DFT results

[DFT-r2SCAN] Zn2PtO4 in P2/c: magnetic moment per atom = 0.0 μB per atom
[DFT-r2SCAN] Ba2Ca2Cl4FH7Sr2 in Pmm2: theoretical band gap Eg = 2.4 eV
[DFT-r2SCAN] Be2CO4 in R-3: energy gain upon hole self-trapping = 0.96 eV, self-trapped hole level depth = 2.52 eV
[DFT-HSE06] Ba3S7Zr2 in C2/m: theoretical band gap Eg = 1.8 eV; vs measured: Ba3S7Zr2 (P42/mnm): band gap 1.28 eV (single crystal, 295 K, photoluminescence peak)
[DFT-r2SCAN] Cu4CdZnGe2O8 in P2: volume per atom = 12 Å³ per atom
[r2SCAN+rVV10] Cs3RbLi3Te3 in P4/nmm: G-modulus = 7 GPa, elastic modulus (E) = 16 GPa
[vdW-DF3-opt2] Pb2S2Ta in P6_3/mmc, (0001)-oriented surface: surface energy σ = 0.4 J/m²
[DFT-PBEsol] Ga2IrLa3Y3 in P-62m: volume per atom = 27 Å³ per atom
[HSE06+D3] InPSe2S2 in P1: theoretical Eg (direct) = 3.13 eV, theoretical Eg (with SOC) = 2.83 eV, density ρ = 4.11 g cm⁻³, energy above the convex hull of competing phases = 27 meV atom⁻¹
[DFT-r2SCAN] Li2PbCd13Se16 in I-42m: formation energy = -0.8 eV per atom
[DFT-r2SCAN] AgLiO in I4/mmm: bulk modulus = 73 GPa
[rev-vdW-DF2] PdSe3Si in P4/m: density ρ = 5.08 g cm⁻³, energy above the convex hull of competing phases = 44 meV atom⁻¹
[r2SCAN+rVV10] Ba2H4Pd in P2_1/m: magnetic moment per atom = 0.0 μB per atom
[DFT-r2SCAN] Si2Ti in Cmmm, (061)-oriented surface: electron work function = 4.5 eV; vs measured: Si2Ti (Fddd): work function 4 eV (approximate mid-value of reported values)
[DFT-r2SCAN] BiRb3S3 in P2_13: formation energy = -1.1 eV per atom
[GW (G0W0@r2SCAN)] Be2Na3P3Zn in Cmcm, start: r²SCAN: theoretical band gap Eg = 2.6 eV
[HSE06, of the electrons alone, at long wavelengths] Hf2O6Th in C2/c: birefringence = 0.069, refr. index = 1.999
[DFT-r2SCAN] Ba3CrO5 in P4/mmm: maximum atomic magnetic moment μ_max = 1.65 μB, magnetization = 0.00 T
[r2SCAN+rVV10] AgGaMgTe3 in Cm, (112)-oriented surface: surface energy σ = 0.4 J/m²
[r2SCANh] O32Sn7Sr16W in P2/m: formation energy = -2.6 eV per atom
[DFT-r2SCAN] CrN6Zr3 in Cmc2_1, neutral N vacancy (V_N): change in net magnetic moment per vacancy = 3 μB
[DFT-HSE06] Bi2O4Pb in P1: theoretical Eg (direct) = 2.55 eV
[derived from HSE06, and from the study of doping limits (r2SCAN+rVV10, against HSE06's band edges)] Li12HgCd5S12 in Cmm2: energy difference between the n-type and p-type doping limits = 0.53 eV
[DFT-r2SCAN] Be2GaAl3O8 in P21/c: magnetic moment per atom = 0.0 μB per atom
[r2SCAN (on a learned potential's structures, which DFT didn't relax again where its forces were small, with any size correction from that potential's own relaxations)] K2O3Sn2 in I2_13, ion: O, by: vacancy, directions: 1: migration energy for vacancy-mediated O diffusion along the most favorable pathway = 0.54 eV
[DFT-r2SCAN] Au15Cu2In2Nb in C2/m, (32-1)-oriented surface: surface energy σ = 0.9 J/m²
[DFT-r2SCAN] Au3Hf2NaO6 in C2/m, (100)-oriented surface: surface energy σ = 0.8 J/m²
[DFT-HSE06] GaO4Sb in P2_1/c: theoretical band gap Eg = 3.0 eV
[DFT-r2SCAN] B2 AlCo in Pm-3m, interstitial H atom (H_i): binding energy Eb of one inserted H atom = -0.81 eV, lattice volume expansion due to a single hydrogen interstitial = 3.9 Å³, Δμ_tot of the cell upon incorporation of a single H atom = 0.23 μB
[r2SCAN+rVV10] AsLa3Se3 in R3c: volume per atom = 27 Å³ per atom
[a search for hops corrected in HSE06 (with a learned potential, which alone relaxed some or all structures)] cubic Ge2Lu2O7, ion: H, by: interstitial, directions: 3: 3D migration barrier of interstitial H (HSE06) = 0.69 eV
[DFT-HSE06] Sr3Te2Br2 in I213: theoretical band gap Eg = 3.3 eV